Calculated properties

(100)-oriented gamma-phosphorus(V) nitride surface (Imm2, #44), thickness t = 5.2 Å by LDA -> electron affinity χ 5.22 eV
(110)-oriented CsCl-type nickel monoaluminide surface, thickness t = 8.2 Å by GGA-PBEsol -> vacuum work function 4.85 eV [experiment: work function 4.81 eV (CsCl structure (B2), (110) face, photoemission low-energy cutoff)]
TaSiC2 (P63mc), (10-10) surface, 5.5 Å film by GGA-PBEsol -> ionisation energy 5.18 eV
NdNi₂Si₂ (I4/mmm, #139) by PW91 -> electronic density of states near the Fermi level (within about 0.2 eV) 3.299 states/eV per atom, spin polarisation near the Fermi level 74.64 %, maximum local spin moment 3.114 μ_B
Ta₂SiC (P4/mmm, #123) by MACE-MPA-0 (machine-learned potential) -> Hill shear modulus 107.0 GPa, aggregate Young's modulus Y (VRH) 274.9 GPa, TaC–TaSi mixing energy (Fm-3m endmembers as reference) 362.2 meV per atom, Hill-averaged Poisson ratio 0.284, polycrystalline longitudinal elastic wave velocity vl 5.392 km/s, polycrystalline transverse sound velocity 2.961 km/s
Fe₃Sn, film with its surfaces parallel to the (0001) planes, thickness of about 8 Å, with substitution of the outermost Sn by Re by GGA-PBEsol (remark: doubtful) -> net magnetic moment μ 1.28 Bohr magnetons per atom
MgHf₂Zr (Pmm2, #25), neutral Zr antisite on the Hf site (site 3 of 4), 24-atom supercell, referenced to the pure elements by GGA-PBE (remark: doubtful: it includes the strain energy of another functional's geometry) -> E_form 0.01 eV
Hf2TaS5Se (Cm) by PBE+D3(BJ) -> calculated bandgap 0.00 eV
(010)-oriented caesium triiodide surface (Pnma, #62), thickness t = 10.2 Å by optB88-vdW -> electron affinity χ 4.34 eV
YHg (Pm-3m), (110) surface, 13.0 Å film by GGA-PBEsol -> specific surface energy 1.02 J/m^2
zinc-blende AlP (F-43m), (110) surface, 7.7 Å film by GGA-PBEsol -> average distance from each atom to its closest neighbor 2.337 angstrom, separation of the film's two opposite outermost atomic planes 6.212 angstrom, shortest interatomic distance d_min 2.329 angstrom
ScZrGa2Ge2 (Amm2), (010) surface, 7.7 Å film by r²SCAN -> electronic density of states near the Fermi level (within about 0.2 eV) 0.473 states/eV per atom
HfZrS4 (C2/m), sheet, 2 layers by PBE+D3(BJ) -> ionisation energy 6.34 eV
zinc aluminate spinel, Sn-on-Al substitution, sublattice concentration 1/8 by PET-MAD-S 1.6 (machine-learned potential) -> substitution energy E_sub 6.09 eV
cubic TiS2 (Fd-3m) by LDA -> calculated bandgap 0.00 eV [experiment: TiS2 (1T, P-3m1): band gap 0.17 eV]
ScCu₂InO₄ (C2/m, #12) by MS2 (remark: doubtful) -> hole effective mass (harmonic mean over directions) 3.380 m0